Calculated properties

PBE0@PBE run on C2CaO6Pb [R-3, No. 148] finished: calculated smallest direct gap = 6.683 eV
DFT (PBE) run on O8SiSn3 [Pmmm, No. 47], -1% biaxial strain in the (010) plane finished: calculated smallest direct gap = 1.033 eV
PBE0 run on Ag2CaPb2Zr [P-62m, No. 189], at 2 GPa finished: calculated smallest direct gap = 0.913 eV
HSE06@PBE run on LiKBr2 [P4/mmm], on the lattice of LiTlBr2 finished: calculated smallest direct gap = 4.319 eV
HSE06 hybrid DFT run on Al2GaN4Sc [Pm, No. 6] finished: calculated smallest direct gap = 4.503 eV
DFT (PBEsol) run on O6Pb2SnTi [Amm2, No. 38], +3.6% shear strain between [010] and [001] (remark: doubtful: the cells may differ in a second way, such as a distortion that only some of them made, so their differences needn't come from the stated change) finished: calculated smallest direct gap = 2.213 eV
GFN1-xTB (tight binding) run on MoSSe [P6_3mc, No. 186] (remark: doubtful: it relaxed to a cell whose proportions differ from the given one's by over 8%) finished: calculated smallest direct gap = 1.271 eV
PBE0 run on Sr3Ti2SnO9 [P4/mmm] finished: calculated smallest direct gap = 4.448 eV
GLLB-SC run on novgorodovaite (CaCH2O3Cl), -1.5% biaxial strain in the (001) plane finished: calculated smallest direct gap = 5.909 eV
HSE06@PBE run on GaN2Sb [R3m, No. 160] finished: calculated smallest direct gap = 1.089 eV
DFT (PBE) run on GaAl3N4 [P-43m] finished: calculated smallest direct gap = 3.450 eV; vs experiment: Al0.75Ga0.25N (alloy, wurtzite, P63mc): band gap = 5.25 eV (film, 300 K, deep-UV photoluminescence)
r2SCAN meta-GGA run on MgGeN2 [R3m] finished: calculated smallest direct gap = 0.600 eV; vs experiment: MgGeN2 (Pna21): band gap = 4.28 eV (film, optical transmittance)
mBJ run on Sc2GeHfO7 [Cm] finished: calculated smallest direct gap = 5.859 eV
GW (G0W0@PBE) run on Ge5Si3 [Cm, No. 8] finished: calculated smallest direct gap = 0.745 eV
GW (G0W0@LDA) run on InAlPAs [P3m1], -2.4% biaxial strain in the (0001) plane, other dimensions held finished: calculated smallest direct gap = 0.998 eV
r2SCAN meta-GGA run on SnGeTe2 [Cm] finished: calculated smallest direct gap = 0.269 eV
HSE06 hybrid DFT run on Ge3Si5 [Pmm2], +1.5% biaxial strain in the (001) plane (remark: doubtful: the step to a band edge, which was taken from another method's bands, may not hold here) finished: calculated smallest direct gap = 0.983 eV
PW91 run on Pb6S5Se [P-6m2, No. 187] finished: calculated smallest direct gap = 1.364 eV
DFT (PBEsol) run on 4H-Si, +2% biaxial strain in the (11-20) plane finished: calculated smallest direct gap = 1.074 eV; vs experiment: unstrained Si (Fd-3m): smallest direct gap = 3.5 eV (approximate value)
DFT (PBEsol) run on CdMgO3Zn [Cm, No. 8], +1% uniaxial strain along [001] finished: calculated smallest direct gap = 0.790 eV
optB88-vdW run on I2PbSbY [P-6m2, No. 187] finished: calculated smallest direct gap = 0.488 eV
HSE06 hybrid DFT run on AgBiO2 [P4mm, No. 99], at 3 GPa finished: calculated smallest direct gap = 1.470 eV
r2SCAN meta-GGA run on Cs2LiS4V [Fddd, No. 70] finished: calculated smallest direct gap = 1.887 eV
HSE06 hybrid DFT run on MoSe2Te2W [P-6m2, No. 187], -2.25% biaxial strain in the (0001) plane, other dimensions held finished: calculated smallest direct gap = 1.211 eV
HSE06@PBE run on Ga2SeTe [R3m, No. 160] finished: calculated smallest direct gap = 0.725 eV; vs experiment: GaTe0.5Se0.5 (alloy, monoclinic, C2/m): band gap = 1.8 eV (nanostructure, photoluminescence)
HSE03 run on GeSb2Se4, sheet finished: calculated smallest direct gap = 0.544 eV
revTPSS run on Ge2S3Se, sheet finished: calculated smallest direct gap = 0.452 eV
HSE06@PBE run on MoSe4W, sheet, +2% biaxial strain in its plane finished: calculated smallest direct gap = 1.705 eV
DFT (PBEsol) run on Ga4AlN5 [I-4m2], +1.5% biaxial strain in the (100) plane, other dimensions held finished: calculated smallest direct gap = 1.845 eV; vs experiment: Al0.2Ga0.8N (alloy, P63mc): optical gap = 3.88 eV (film, n-type, on sapphire, from transmission cut-off near 320 nm, nominal composition, optical transmission)
DFT (PBEsol) run on SiSn [C2/c, No. 15], +1% biaxial strain in the (001) plane (remark: doubtful: the gap is so narrow that the bands may be crossed or inverted) finished: calculated smallest direct gap = 0.267 eV
HSE06 hybrid DFT run on O6PbSnSr2 [Fm-3m, No. 225] finished: calculated smallest direct gap = 1.062 eV
DFT (PBEsol) run on alpha-O3W [P4/ncc, No. 130], +3% uniaxial strain along [110] finished: calculated smallest direct gap = 0.512 eV; vs experiment: unstrained O3W (P21/c): smallest direct gap = 3.5 eV (direct optical gap, photoelectrochemical)